DFT results

We ran EV93 on tetragonal O6Sc2Sr3 [I4/mmm] (under +2.25% shear between [100] and [001]) and found that its calculated band gap is 3.1 eV.
We ran r2SCAN on Cu2GeSe3 [Cc] (remark: doubtful: the gap is so narrow that the bands may be crossed or inverted) and found that its calculated band gap is 0.1 eV. In the lab, it shows a band gap of 0.81 eV (300 K, optical absorption edge).
We ran PBEsol on monoclinic O6SnTa2 [C2/c] (remark: doubtful) and found that its mean electron mass is 1.52 m_e.
We ran PET-OMAD-S (machine-learned potential) on Mg5RhZn [P4/mmm] and found that its volume is 19 Å³/atom.